Computed values

Calculations on Fe4Ni3 (space group Immm) ((001) in-plane biaxial strain of -2.4%) with GGA-PBEsol yield a d_max from Ni to its first coordination shell of 2.601 Å and a strain perpendicular to the (001) plane of 1.715 %.

With GGA-PBE, we obtain for NbWV2O8 (space group P2/m) (-1.5% [100] uniaxial strain) a mean atomic volume of 11 A^3/atom.

Calculations on orthorhombic indium monosulfide (space group Pnnm) with PBEsol+D3 yield a calculated min. direct gap of 1.469 eV. Experiment gives InS (Pnnm) a smallest direct gap of 2.58 eV (orthorhombic, single crystal, 10 K, optical absorption).

Calculations on Hf3Nb5N8 (space group Fmm2) ((001) in-plane biaxial strain of +3%) with GGA-PBE (remark: doubtful: the average over energy may be far from the value at the Fermi level itself, and can even change the other way) yield a D(E) averaged from about 0.4 eV below to about 0.4 eV above EF of 0.337 states/eV per atom.